DFT results

CaGa4 (space group I4/mmm) by r²SCAN (remark: doubtful: two programs disagree under PBEsol) -> lattice constant c 10.63 Å; vs experiment: a = 4.365, c = 10.65 Å (BaAl4 type)
In3Al2N4As (space group R3m), -3% biaxial strain in the (10-10) plane by PBEsol -> lattice constant c 42.47 Å, density 5.828 g/cm³, mean distance to the nearest neighbour 2.021 Å, shortest distance from In to its first shell of neighbours 2.110 Å, longest distance from In to its first shell of neighbours 2.156 Å, strain normal to the (10-10) plane 3.069 %
CaB2SiO6 (space group #148), biaxially strained by +1% in the (11-20) plane by r²SCAN -> lattice constant c 15.47 Å, density 3.226 g/cm³, mean distance to the nearest neighbour 1.519 Å, shortest distance from Si to its first shell of neighbours 1.783 Å, longest distance from Si to its first shell of neighbours 1.805 Å, strain normal to the (11-20) plane -0.498 %
B2PAs (space group #115), biaxially strained by +0.75% in the (100) plane by HSE06 -> lattice constant c 4.685 Å, density 4.167 g/cm³, mean distance to the nearest neighbour 2.002 Å, shortest distance from As to its first shell of neighbours 2.051 Å, longest distance from As to its first shell of neighbours 2.059 Å, strain normal to the (100) plane -0.184 %
sodium zinc arsenate (space group #82), uniaxial strain ∥ [100]: +1% by r²SCAN -> lattice constant c 7.608 Å, density 3.799 g/cm³, mean distance to the nearest neighbour 1.828 Å, shortest distance from O to its first shell of neighbours 1.692 Å, mean transverse strain -0.588 %
copper(III) fluoride (space group #167), biaxially strained by -1.2% in the (10-10) plane by r²SCAN -> lattice constant c 12.77 Å, density 4.297 g/cm³, mean distance to the nearest neighbour 1.854 Å, shortest distance from F to its first shell of neighbours 1.849 Å, longest distance from F to its first shell of neighbours 1.880 Å, strain normal to the (10-10) plane 0.737 %
CZTS (space group #121), uniaxial strain ∥ [100]: +1.5% by r²SCAN -> lattice constant c 10.80 Å, density 4.588 g/cm³, mean distance to the nearest neighbour 2.322 Å, shortest distance from Zn to its first shell of neighbours 2.351 Å, longest distance from Zn to its first shell of neighbours 2.351 Å, mean transverse strain -0.580 %; vs experiment: unstrained Cu2ZnSnS4 (kesterite, I-42m): a = 5.427, c = 10.848 Å (powder, X-ray diffraction), density 4.54 g/cm³ (powder, measured density, not X-ray, direct density measurement)
AlB2-type zirconium diboride, biaxially strained by +0.5% in the (10-10) plane by r²SCAN -> lattice constant c 3.570 Å, density 6.022 g/cm³, mean distance to the nearest neighbour 2.067 Å, shortest distance from Zr to its first shell of neighbours 2.554 Å, longest distance from Zr to its first shell of neighbours 2.559 Å, strain normal to the (10-10) plane -0.143 %; vs experiment: unstrained ZrB2 (C32, P6/mmm): density 6 g/cm³ (experimental, not X-ray); unstrained ZrB2 (P6/mmm): a = 3.168, c = 3.531 Å (powder, 300 K, X-ray diffraction)